Computed values

formula	symmetry	case	theory	remark	result	experiment
FeW3S4	P-1	-	HSE12s	-	largest atomic spin magnetic moment 3.617 Bohr magnetons	-
Al3RhNi2	P3m1	-	mBEEF	-	formation energy -0.38 eV/atom	-
foordite (SnNb2O6)	-	-	r2SCAN meta-GGA	-	me* 1.59 m₀	-
AlAu3Pd3Ni	C2	-	SG4	doubtful: it includes the strain energy of another functional's geometry	configurational energy (C2/c ordering taken as zero) -6.938 meV per atom	-
MgCu2Cl4	C2	-	HSE06 hybrid DFT	-	computed band gap 3.52 eV	-
CdGa2	I4/mmm	-	BEEF-vdW	-	volume per atom 21.4 Å³ per atom	-
GaNi6Ta	P4/mmm	-	DFT (PBEsol)	-	volume per atom 11.4 Å³ per atom	-
C40H42	P-1	-	PET-OMAD-S+D3(BJ) (machine-learned potential)	doubtful: it relaxed to a cell whose proportions differ from the given one's by over 8%	volume per atom 8.4 Å³ per atom	volume 9.24 Å³/atom (100 K, diffraction)
Ba3In2Ge4	C2/m	-	WC	doubtful: it includes the strain energy of another functional's geometry	formation energy -0.61 eV/atom	-
TiS2	R-3m	at 4 GPa	r2SCAN meta-GGA	-	electronic density of states near the Fermi level (within about 0.2 eV) 0.119 states/eV per atom	-
rock-salt ZnO	-	ε_[111] = -1%, uniaxial	r2SCAN meta-GGA	doubtful	mh* (harmonic average over directions) 0.779 m₀	unstrained ZnO (P63mc): hole mass 0.59 m_e (overall value)
Hf2Cr2C3	R3m	-	r2SCAN meta-GGA	doubtful: the average over energy may be far from the value at the Fermi level itself, and can even change the other way	electronic density of states near the Fermi level (within about 0.2 eV) 0.245 states/eV per atom	-
Rh3IrAl4	P4/mmm	at 5 GPa	HSE06 hybrid DFT	-	electronic density of states near the Fermi level (within about 0.2 eV) 0.155 states/eV per atom	-
Ni2Pt2Pd3Mn3	P4mm	-	DFT-LDA	-	net spin moment 1.19 μ_B/atom	-
Ba2Zn2PSbO	Cm	on the lattice of Ba2Zn2PAsO	DFT-LDA	-	computed band gap 0.28 eV	-
GaAu2Mn	Fm-3m	-	N12-SX	-	net spin moment 1.06 μ_B/atom	-